Computed values

TaNb3As2P2 (Cm, no. 8) by DFT-PBEsol => formation energy -0.9 eV/atom
Cd2YCP (P4mm, no. 99) by DFT-PBEsol => formation energy 0.0 eV/atom
BaSrHfTiO6 (Pmmm), +1% biaxial strain in the (100) plane by DFT-r2SCAN => electron band mass 0.73 m₀
Sb2TeSe (R-3m, no. 166) by DFT-r2SCAN => density of states N(E) averaged over approximately E_F ± 0.2 eV 0.521 states/eV per atom
SbB2N3 (P3m1) by rev-vdW-DF2 => D_calc 4.610 g/cm^3, ⟨d_NN⟩ 1.769 Å, a 2.735 Å, c 20.61 Å, mean distance between the Sb site and its first-shell neighbors 2.203 Å
FeMg3S8 (R-3, no. 148) by DFT-PBE => orientationally averaged effective hole mass (harmonic average) 1.523 m₀
delta2-MoN, biaxial ε_∥ = +1%, (0001) plane by DFT-PBEsol => strain along the (0001) plane normal -0.600 %
SnMoTe4 (P2/m, no. 10) by rev-vdW-DF2 => formation energy -0.1 eV/atom
beta′-NbRu, [110] axis strained uniaxially by -1.2% by DFT-PBE (remark: doubtful) => strain-induced change in total energy 1.282 meV atom⁻¹
MnFeBr4, two-dimensional crystal, in-plane uniaxial ε = +2%, ⊥ shortest lattice translation by DFT-r2SCAN (remark: doubtful: the cells may be in different spin or electronic states, so their differences needn't come from the stated change) => computed band gap 0.8 eV
SnRuAs2 (R3m, no. 160), pressure: 0.5 GPa by DFT-PBEsol => V/N 23 Å3/atom
AlGa2Sb3 (P3m1) by HSE06@PBE => computed minimum direct band gap 0.832 eV
Ni4GeSi3 (Pm, no. 6) by DFT-PBE => V/N 13 Å3/atom
MgCdZn2O4 (P4mm, no. 99) by DFT (LDA) => V/N 11 Å3/atom
Ga (Cmce), -1% biaxial strain in the (100) plane by DFT-PBEsol (remark: doubtful: the k-mesh, or the interpolation on it, may be too coarse) => strain-induced change in total energy 1.284 meV atom⁻¹, average in-plane stress (tensile positive) -1.222 GPa
TaW3Mo2 (Cm) by DFT-r2SCAN => density of states N(E) averaged over approximately E_F ± 0.2 eV 0.379 states/eV per atom
SrAl2SnO6 (R32, no. 155) by MACE-MPA-0 (machine-learned potential) => minimum optical phonon frequency ω_min at the Γ point (imaginary modes negative) -230.0 1/cm
ZnTe (F-43m, no. 216) by PBE0@PBE => computed minimum direct band gap 2.636 eV [experiment: band gap 2.26 eV (cubic, 300 K)]
Ge3Si3N8 (R3, no. 146) by PBE+D3 (remark: doubtful) => orientationally averaged effective hole mass (harmonic average) 1.492 m₀
LaCrGe3 (P6_3/mmc, no. 194), [11-20] axis strained uniaxially by +1.5% by vdW-DF-cx => net magnetization 0.3 μB/atom [experiment: unstrained LaCrGe3 (hexagonal, P63/mmc): saturation moment per atom 0.24 μB (magnetization)]
LiInHf2O6 (Pmm2, no. 25) by DFT-PBEsol => D_calc 6.831 g/cm^3, ⟨d_NN⟩ 2.002 Å, a 3.545 Å, lattice constant b 7.933 Å, c 4.968 Å, average of the 5 shortest interatomic distances from the Hf site 2.007 Å
KNaNiF4 (Fmm2, no. 42), biaxial ε_∥ = -1.5%, (001) plane by DFT-PBE => V/N 14 Å3/atom
Ba3ZrTi2O9 (Cmmm, no. 65), [100] axis strained uniaxially by -1.5% by MACE-MPA-0+D3(BJ) (machine-learned potential) => strain-induced change in total energy 2.541 meV atom⁻¹, longitudinal stress in uniaxial tension (+) or compression (−) -4.033 GPa
WMoSe2Te2 (P3m1), +0.75% biaxial strain in the (0001) plane by DFT-r2SCAN => orientationally averaged effective hole mass (harmonic average) 0.908 m₀
CrSi2-type HfSn2 by DFT-PBE => V/N 23 Å3/atom
Ce3TaO6Cl3 (P6_3/m, no. 176), biaxial ε_∥ = +0.8%, (0001) plane by DFT-PBEsol => strain along the (0001) plane normal -0.362 %
TiAsCl (P3m1, no. 156) by DFT (LDA) (remark: without LO-TO splitting) => ω_max(Γ) 329 1/cm
MgZnO2 (R3m), +0.8% biaxial strain in the (0001) plane by DFT-PBEsol (remark: without LO-TO splitting) => ω_max(Γ) 604 1/cm
WVS4, two-dimensional crystal by revPBE => density of states N(E) averaged over approximately E_F ± 0.2 eV 0.501 states/eV per atom
BaCd2P2 (P-3m1, no. 164), at the lattice parameters of BaCd2As2 by PET-OMat-S (machine-learned potential) => elastic stiffness coefficient c44 23.32 GPa
Tl6TaNbO8 (Amm2) by RPBE => electron band mass 0.63 m₀
LiBS2 (P3m1, no. 156) by DFT (LDA) (remark: doubtful: the k-points may have missed a band edge, or a crossing of bands) => electron band mass 0.40 m₀